Simulation summary

Mg₅SSe₄ [No. 71], 8 GPa by PBEsol -> computed smallest direct gap 1.944 eV
intermetallic Hf₂CuNi [No. 38] by SevenNet-0 (machine-learned potential) -> shear modulus (Hill average) 14.44 GPa, Young's modulus (Hill average) 41.69 GPa, Poisson's ratio (Hill average) 0.444, longitudinal speed of sound in a polycrystal 3.472 km/s, transverse speed of sound in a polycrystal 1.102 km/s, elastic Debye temperature 146.1 K
strontium lead tin oxide (SrPbSn₂O₆) [No. 146], uniaxial strain ∥ [0001]: +0.8% by PBEsol -> lowest optical phonon at the zone centre (negative if imaginary) 88.17 cm⁻¹, mean electronic relative permittivity 4.757, long-wavelength refractive index (mean over directions) 2.181, birefringence (extraordinary less ordinary index) -0.014
HfNi2Ge [P63/mmc] by MACE-MPA-0 (machine-learned potential) (remark: without LO-TO splitting) -> top optical phonon 242 cm-1
BeCuAuSiSe₄ [No. 82] by HSE06 (remark: doubtful: the cell and its end members may not have kept one structure) -> energy of mixing from BeCu2SiSe4 and BeAu2SiSe4 in the I-42m structure 4.445 meV/atom
ZrNb3O6 [R-3] by MS1 -> mean electron mass 2.45 m_e
barium gold phosphide (BaAu₂P₄) [No. 70], (010) in-plane biaxial strain of -1% by HSE06 -> volume 23.2 Å³/atom; vs measured: unstrained BaAu2P4 (Fddd): volume 22.54 Å³/atom (293 K, diffraction)
rubidium lithium bismuth bromide (RbLi₂BiBr₆) [No. 148] by PBEsol -> bulk modulus 12 GPa
Ga7P4As3 [R3m] by PBEsol (remark: doubtful) -> static permittivity 13.8
barium strontium yttrium oxide (BaSr₂Y₄O₉) [No. 146] by PBEsol -> mean electron mass 0.43 m_e
scandium aluminum nitride (ScAl₃N₄) [No. 38], 4 GPa by PBEsol on HSE06 bands+SOC -> electron mobility at 300 K (mean over directions) 352.6 cm²/(V s)
gold vanadium telluride (Au₃VTe₄) [No. 215] by LDA (remark: doubtful) -> mean electron mass 1.24 m_e
BaPdTe₂O₆ [No. 15] by SCAN0 -> computed band gap 4.41 eV
manganese cobalt silver nitride (MnCo₂AgN) [No. 123] by PET-OMat-S (machine-learned potential) (remark: without LO-TO splitting) -> top optical phonon 514 cm-1
InB₃N₄ [No. 115] by HSE06 -> lowest optical phonon at the zone centre (negative if imaginary) 155.3 cm⁻¹
zirconium titanium vanadium sulfide (ZrTiV₂S₈) [No. 12] by LDA -> net moment 0.11 μB/atom
MoPt2 [Immm], -1% uniaxial strain along [010] by HSE06 -> lowest optical phonon at the zone centre (negative if imaginary) 115.1 cm⁻¹
TeSe₂ [No. 5], 4 GPa by r2SCAN+D3(BJ) -> lattice constant b 3.983 Å, lattice constant c 5.385 Å, density 6.308 g/cm³, mean distance to the nearest neighbour 2.523 Å, change in volume -13.19 %
CdZnTe2 [Pmm2], -1% biaxial strain in the (001) plane by GW (G0W0@r2SCAN) -> computed band gap 1.90 eV
Sn₂Ge₃S₂Se₃ [No. 160], uniaxial strain ∥ [0001]: -2.25% by r2SCAN -> mean transverse strain 0.508 %
barium aluminum niobium oxide (Ba₂AlNbO₆) [No. 123] by r2SCAN+rVV10 (remark: doubtful) -> mean electron mass 0.44 m_e
Ga4B2As3Sb3 [P3m1] by B1WC -> volume 22.1 Å³/atom
CaZnAsF [No. 129] by PET-MAD-S 1.6 (machine-learned potential) -> shear modulus (Hill average) 29.95 GPa, Young's modulus (Hill average) 77.69 GPa, elastic constant C11 139.9 GPa, elastic constant C12 25.12 GPa, elastic constant C13 38.86 GPa, elastic constant C33 93.84 GPa
nickel silver nitride (Ni₃AgN) [No. 221], (001) biaxial strain, ε∥ = +3%, ε⊥ = 0 by r2SCAN -> mean distance to the nearest neighbour 2.084 Å, shortest distance from Ag to its first shell of neighbours 2.722 Å, longest distance from Ag to its first shell of neighbours 2.762 Å